* GaIn6Zn (space group Amm2): DFT (r2SCAN) width of hyperbolic range 0.00 eV, mean interband ε2 from 800 to 2500 nm 56
* Ba2S3Sb (space group Immm): r2SCAN+rVV10 mean Bader charge (Ba) 1.48 e, mean Bader charge (Sb) 0.75 e, mean Bader charge (S) -1.24 e
* (C4H4N2)(C2I2F4) (space group P-1): r2SCAN+rVV10 field gradient Vzz (N) -9.44 ×10²¹ V/m², field gradient's asymmetry (N) 0.48, quadrupole coupling size (N) 4.66 MHz, highest NQR line (N) 4.05 MHz, field gradient Vzz (I) 125 ×10²¹ V/m², field gradient's asymmetry (I) 0.01
* Co(SCN)2 (space group C2/m): GW (G0W0 from r2SCAN) calculated least direct gap 1.09 eV, calculated band gap with spin-orbit coupling 1.06 eV, quasiparticle weight at valence top 0.70, quasiparticle weight at conduction bottom 0.67; vs expt.: band gap = 3.2 eV (powder, diffuse reflectance)
* IrSn2SrZn (space group P4/nmm): DFT (r2SCAN) quadrupole coupling size (Zn) 8.17 MHz, highest NQR line (Zn) 2.45 MHz
* Co2In5Ti4 (space group P2/m): DFT (r2SCAN) electrons per atom (filled shells, In 5p) 2.3, band centre from the Fermi level (filled shells, In 5p) -3.25 eV
* BiLaO2Sc (space group Cmcm): DFT (r2SCAN) quadrupole coupling size (Bi) 736 MHz, highest NQR line (Bi) 123 MHz, field gradient Vzz (Sc) 5.82 ×10²¹ V/m², field gradient's asymmetry (Sc) 0.18, quadrupole coupling size (Sc) 30.9 MHz, highest NQR line (Sc) 6.61 MHz
* Pd8Sb2Si (space group C2/m): DFT (r2SCAN) permittivity at 633 nm (ε1) -5.3, permittivity at 633 nm (ε2) 16
* LaMgTl (space group P-62m): DFT (r2SCAN) resistivity times mean free path along worst axis 493 ×10⁻¹⁶ Ω m²
* In2MgPt (space group Cmcm): DFT (r2SCAN) nearest neighbours (Pt–In) 2.76 Å, nearest neighbours (Mg–Pt) 2.80 Å
* Ga6Hf3V2 (space group Pmmn): DFT (r2SCAN) (remark: metallic, and in good metals electrons carry most of the heat) bulk over shear modulus 1.44, longitudinal sound speed 4.99 km/s, transverse sound speed 2.99 km/s, mean sound speed 3.31 km/s, Debye temperature 386 K, minimum lattice thermal conductivity 0.93 W/(m K)
* ErGe2Ni2 (space group I4/mmm): DFT (r2SCAN) unscreened plasma energy of free electrons 5.04 eV, least unscreened plasma energy over polarisations 4.52 eV, plasmonic quality −ε1/ε2 at 633 nm 0.06, sunlight absorbed by an opaque piece 44 %, daylight through a 10 nm film 41 %, mean interband ε2 from 800 to 2500 nm 24